DFT results

According to MACE-MPA-0 (machine-learned potential), trigonal LaYO$_{3}$ in No. 156 (uniaxial [0001] strain of +1%) has a strain-induced change in total energy of 0.463 meV per atom and a uniaxial tensile stress (negative in compression) of 0.983 GPa. At the PET-MAD-S 1.6 (machine-learned potential) level, TaNb2VO10 in Pm (-1% uniaxial strain along [010]) shows a strain-induced change in total energy of 0.935 meV per atom and a uniaxial tensile stress (negative in compression) of -2.136 GPa. At the DFT-LDA level, Mg6SnZnSe8 in C2/m shows a cell volume per atom of 21 Å³ per atom. According to DFT-LDA, rock-salt KBr in Fm-3m (at 1 GPa) has a cell volume per atom of 31 Å³ per atom. As measured, KBr (Fm-3m) at ambient pressure has a volume of 35.94 Å³/atom (diffraction). At the optB88-vdW level, a nanosheet of NiPS$_{3}$ (remark: doubtful) shows a lowest optical phonon frequency at Γ (imaginary shown as negative) of 103.1 1/cm. According to GGA-PBE, orthorhombic RuTe$_{2}$ (+3.6% axial strain along [100] at fixed cross-section) has a calculated E$_{g}$ (direct) of 0.898 eV. At the GGA-PBEsol level, rhombohedral Ta$_{4}$Nb$_{3}$C$_{7}$ in No. 160 (-2% isotropic strain within the (0001) plane) shows a cell volume per atom of 11 Å³ per atom. According to vdW-DF-cx, bcc W has a cell volume per atom of 16 Å³ per atom. Experiment gives it a volume of 15.85 Å³/atom (diffraction). At the GLLB-SC level, orthorhombic Ge$_{3}$TiO$_{8}$ in No. 71 (cell parameters taken from Ge$_{3}$SiO$_{8}$) shows a calculated E$_{g}$ of 4.2 eV. At the r²SCAN level, rhombohedral CdGePAs in No. 160 shows an E$_{form}$ of 0.0 eV/atom. According to PBE+U, trigonal Sr$_{5}$MgV$_{3}$O$_{12}$ in No. 157 has an E$_{form}$ of -2.9 eV/atom. At the r²SCAN level, monoclinic ordered Zr$_{0.5}$Ti$_{0.5}$Si$_{2}$ in No. 12 (-0.5% isotropic strain within the (010) plane) shows a longest Si–neighbour distance in the first coordination sphere of 2.892 Å and a relative change in the (010) interplanar spacing of 0.320 %. At the PBEsol+D3(BJ) level, cubic In$_{2}$O in No. 224 shows a N(E) within ~0.2 eV of E$_{F}$ of 0.527 states/eV per atom. At the GGA-PBE level, cubic Ca$_{2}$HgSb in No. 225 (+3% isotropic strain within the (111) plane) shows a N(E) within ~0.2 eV of E$_{F}$ of 0.771 states/eV per atom and an average Fermi velocity of 5.484 10⁵ m/s. According to r²SCAN, a nanosheet of TaTe$_{2}$ has a N(E) within ~0.2 eV of E$_{F}$ of 0.690 states/eV per atom and an in-plane ⟨Y$_{2D}$⟩ of 60.25 N/m. According to GGA-PBE, Zr2PtNiSi4 in Pm (remark: doubtful: it includes the strain energy of another functional's geometry) has an E$_{form}$ of -0.7 eV/atom.